Calculated properties

crystal, space group, case, experimental value, method, remark, result
monoclinic CN2Zr3, C2/m, -, -, PBE, -, lattice constant a 17.01 Å; lattice constant b 3.278 Å; lattice constant c 5.683 Å; density 6.973 g/cm³; mean distance to the nearest neighbour 2.302 Å; β of the conventional cell 109.4 °
orthorhombic HfO4W, Pmn21, -1.2% biaxial strain in the (001) plane, -, PET-OMat-S (machine-learned potential), doubtful: it relaxed to a cell whose proportions differ from the given one's by over 8%, volume 12 Å³ per atom
tetragonal Na2SeSiZn2, P4mm, "+3% biaxial strain in the (001) plane, other dimensions held", -, PBEsol, doubtful: the gap is so narrow that the bands may be crossed or inverted, theoretical smallest direct gap 0.347 eV
rock-salt InN, Fm-3m, -, -, GFN1-xTB (tight binding), -, shear modulus (Hill average) 71.58 GPa; Young's modulus (Hill average) 179.8 GPa; elastic constant C11 285.3 GPa; elastic constant C12 41.55 GPa; elastic constant C44 49.37 GPa
AgI2In, -, "free-standing 2D crystal, +1.6% uniaxial strain along a shortest lattice vector", -, PBE, -, lattice constant a 4.667 Å; lattice constant b 9.308 Å; mean distance to the nearest neighbour 2.956 Å; height between the outermost atoms 5.361 Å; shortest distance from Ag to its first shell of neighbours 2.866 Å; longest distance from Ag to its first shell of neighbours 3.131 Å
hexagonal MoTe4W, P-6m2, +1.6% uniaxial strain along [1-100], -, rev-vdW-DF2, -, "energy relative to the unstrained cell 2.374 meV/atom; uniaxial stress, positive in tension 1.870 GPa"
Y2Mn6Fe11, R-3m, -, -, PBE, -, volume 13 Å³ per atom
trigonal In4S2SeTe, P3m1, -, -, PET-OMAD-S+D3(BJ) (machine-learned potential), -, energy of formation -0.4 eV per atom
orthorhombic IrPdSi2, Pmm2, -, -, PBE, -, transverse speed of sound in a polycrystal 2.725 km/s; elastic Debye temperature 376.2 K
cubic N4Sc3Ti, Pm-3m, -, -, PBEsol, -, lowest optical phonon at the zone centre (negative if imaginary) 235.8 cm⁻¹
trigonal AlBCTe, P3m1, -, -, r2SCAN+rVV10, -, volume 15 Å³ per atom
trigonal MgS4Te2Zn5, P3m1, -, -, PBEsol, -, lattice constant a 3.970 Å; lattice constant c 19.86 Å; density 4.500 g/cm³; mean distance to the nearest neighbour 2.397 Å; shortest distance from Te to its first shell of neighbours 2.552 Å; longest distance from Te to its first shell of neighbours 2.771 Å
orthorhombic Ag5NiSn2, Pmm2, at 9 GPa, -, LDA, -, volume 16 Å³ per atom
AgPO2, P4mm, at 1.5 GPa, -, PET-OMAD-S (machine-learned potential), without LO-TO splitting, top optical phonon 593 cm⁻¹
normal spinel magnesium gallate, -, at 6 GPa, -, GFN1-xTB (tight binding), -, volume 10 Å³ per atom
MnCoCl2Br2, C2/m, -, -, rVV10, not the ground state, shear modulus (Hill average) 10.95 GPa; Young's modulus (Hill average) 28.50 GPa; largest spin moment on one atom 4.315 μB
orthorhombic NbSi4VZr2, Pmmm, -, -, PET-OMAD-S (machine-learned potential), -, volume 16 Å³ per atom
orthorhombic NbO8TiV2, Cmm2, -2% uniaxial strain along [001], -, PBEsol, -, "density of states within about 0.4 eV of the Fermi level 0.393 states/eV per atom; spin polarisation near the Fermi level 77.29 %; largest spin moment on one atom 1.028 μB; energy relative to the unstrained cell 4.028 meV/atom; uniaxial stress, positive in tension -6.168 GPa"
rhombohedral Li2MnO8Ta3, R3m, -, -, PBE, -, volume 12 Å³ per atom
NiFe, R-3m, -, NiFe (P4/mmm): volume 11.49 Å³/atom (diffraction), LDA, -, volume 10 Å³ per atom
Zn4SeS3, P-43m, -, -, LDA, -, bulk modulus 83 GPa
anatase titania, I41/amd, +1% biaxial strain in the (001) plane, "unstrained TiO2 (anatase, I41/amd): band gap 3.2 eV (bulk)", HSE06, -, theoretical band gap 3.6 eV
hexagonal CuK5Se3, P-62m, -, -, r2SCAN, -, mean electron mass 0.29 electron masses
orthorhombic AlAs5B4, Fmm2, -, -, PBE+D3(BJ), -, density 4.599 g/cm³; mean distance to the nearest neighbour 2.135 Å; lattice constant a 3.587 Å; lattice constant b 28.51 Å; lattice constant c 6.282 Å; mean distance from the As site to its 3 nearest neighbours 2.145 Å
Cs2SnBr2I4, Imm2, -, "Cs2SnBr2I4 (alloy, Fm-3m): optical gap 1.4 eV (film, UV-vis-NIR absorption edge)", PBE, -, theoretical smallest direct gap 0.514 eV
HfSnTe4, -, sheet, -, PBEsol+SOC, -, work function 5.1 eV
rhombohedral GaIn3O6, R3, -, -, PBE, -, volume 12 Å³ per atom
trigonal zinc sulphide, P3m1, -1% biaxial strain in the (0001) plane, -, PET-OMAD-S+D3(BJ) (machine-learned potential), -, "energy relative to the unstrained cell 1.908 meV/atom; mean in-plane stress, positive in tension -1.658 GPa"
fcc nickel, -, -, "bulk modulus 180 GPa (fcc, approximate value)", PBE, -, bulk modulus 195 GPa
Mg3PAs, Cmme, -, -, PBEsol, -, mean electron mass 0.29 electron masses
trigonal Ge2O5SnZn, P3m1, -, -, HSE03, -, theoretical band gap 0.0 eV
hexagonal indium monotelluride, P63/mmc, on the lattice of InSe, "unstrained InTe (tetragonal TlSe-type, I4/mcm): band gap 0.4 eV (77 K, scanning tunnelling spectroscopy)", r2SCAN+D3(BJ)-ATM, -, theoretical band gap 0.5 eV